CaMg2Pt [Cmcm] / HSE06 / calculated VBM–CBM gap 0.00 eV
FeCoIn [P63/mmc] / MACE-MPA-0 (machine-learned potential) / frequency of the lowest Γ-point optical mode (negative values denote imaginary frequencies) -105.3 cm⁻¹
SrPtAg4 [No. 187] / PBEsol / E_form -0.26 eV per atom
Se3S [No. 1] / HSE06+D3 / atomic volume 30.8 Å^3/atom
ScHfIrCo [No. 216], +2% (110) biaxial strain, out-of-plane dimension fixed / PBEsol+DMFT / maximum PM-phase persistent d-shell moment 0.697 Bohr magnetons / largest instantaneous d-shell magnetic moment 1.530 Bohr magnetons / QP mass enhancement 2.023
C4H7I2NS2 [No. 9] / PBEsol (remark: doubtful) / average electron effective mass 7.27 m₀
Lu3As2Se [No. 164] / PBEsol / DOS within ~0.2 eV of EF 0.231 states/eV per atom
TiCo2Sn [P4/mmm], -1% biaxial strain in the (001) plane / HSE06 (remark: doubtful) / DOS within ~0.2 eV of EF 0.150 states/eV per atom / spin polarization near EF 61.57 % / maximum local spin moment 1.516 Bohr magnetons; vs lab value: unstrained TiCo2Sn (Fm-3m): ordered moment = 1.03 μB (for Co, Moment per Co)